Task: estimate the HSE06 hybrid DFT result for Zr3PdNiCuAl3 (P-6) (+1.5% biaxial strain in the (11-20) plane).
Answer: cell volume per atom 16.9 Å³/atom

Task: estimate the PBEsol+D3 result for TlAlPAs (I4$_1$md, No. 109).
Answer: cell volume per atom 19.9 Å³/atom

Task: estimate the r2SCAN meta-GGA result for MgCd5ZnTe7 (R3m) (-2% uniaxial strain along [11-20]).
Answer: cell volume per atom 33.8 Å³/atom

Q: What does MS2 give for Ga$_2$AlAs$_3$ (I-4m2, No. 119) (+1.2% (001) biaxial strain)?
A: The cell volume per atom is 22.9 Å³/atom.

Task: estimate the WC result for SrCuBi (P-6m2).
Answer: cell volume per atom 27.4 Å³/atom

Task: estimate the HSE06+D3 result for C$_2$H$_6$Se$_6$ (P2$_1$/c, No. 14).
Answer: cell volume per atom 20.6 Å³/atom

Task: estimate the DFT (PBEsol) result for Fe2Pt3Al (Cmmm) (no spin).
Answer: cell volume per atom 13.1 Å³/atom

Task: estimate the PET-OMAD-S (machine-learned potential) result for Si$_6$CSn$_4$Ge (P1, No. 1) (pressurized to 6 GPa).
Answer: cell volume per atom 20.7 Å³/atom

Q: What does DFT (PBEsol) give for Ti$_5$CrN$_6$ (C2/m, No. 12) (remark: not the ground state)?
A: The cell volume per atom is 9.1 Å³/atom.

Task: estimate the PET-OMat-S (machine-learned potential) result for U$_2$NiHgSn$_2$ (P-6m2, No. 187).
Answer: cell volume per atom 21.8 Å³/atom

Task: estimate the DFT (PBEsol) result for DyCuPb (P4$_2$22, No. 93).
Answer: cell volume per atom 24.6 Å³/atom

Task: estimate the r2SCAN meta-GGA result for NaNbWO$_6$ (P-42$_1$m, No. 113) (-0.5% (001) biaxial strain).
Answer: cell volume per atom 12.4 Å³/atom

Task: estimate the PET-OMat-S (machine-learned potential) result for V$_5$Ir (Cmmm, No. 65) (pressurized to 6 GPa).
Answer: cell volume per atom 13.1 Å³/atom

Q: What does r2SCAN+D3(BJ) give for O1-NiO$_2$ (+1.5% strain applied along the [0001] axis)?
A: The cell volume per atom is 9.9 Å³/atom.

Task: estimate the PET-OMat-S+D3(BJ) (machine-learned potential) result for Y$_2$In$_2$SeS$_5$ (Cm, No. 8).
Answer: cell volume per atom 25.5 Å³/atom

Q: What does DFT (PBEsol) give for Au8Ag2InGa (C2/m) (C2/m order)?
A: The cell volume per atom is 17.1 Å³/atom.

Q: What does rVV10 give for C$_3$H$_9$ClGe (P2$_1$/m, No. 11) (pressurized to 4 GPa)?
A: The cell volume per atom is 8.9 Å³/atom.

Q: What does DFT (PBEsol) give for WRu$_3$CoSi$_5$ (P4mm, No. 99) (+1.2% (001) biaxial strain)?
A: The cell volume per atom is 12.5 Å³/atom.

Q: What does DFT (PBEsol) give for Nb$_4$AlGeC$_2$ (P-6m2, No. 187)?
A: The cell volume per atom is 14.2 Å³/atom.

When CuScO2 (R-3m) is measured, the volume is 12.75 Å³/atom (diffraction).
Task: estimate the r2SCAN meta-GGA result for delafossite CuScO$_2$ (R-3m, No. 166).
Answer: cell volume per atom 12.7 Å³/atom

Task: estimate the r2SCAN meta-GGA result for pyrite-type PtO$_2$ (-1.2% (111) biaxial strain).
Answer: cell volume per atom 9.8 Å³/atom

Q: What does EAM (force field) give for CoNi$_4$Al$_5$ (P3m1, No. 156) (-3.6% (0001) biaxial strain) (remark: doubtful: it relaxed to a cell whose proportions differ from the given one's by over 8%)?
A: The cell volume per atom is 13.0 Å³/atom.

Task: estimate the DFT (PBEsol) result for Pb$_2$Mg$_5$S$_4$Se$_3$ (R3m, No. 160).
Answer: cell volume per atom 26.8 Å³/atom

Measurements on TaGe2 (P6222) find a volume of 15.79 Å³/atom (diffraction).
Task: estimate the HSE12 result for TaGe$_2$ (Pnma, No. 62).
Answer: cell volume per atom 16.7 Å³/atom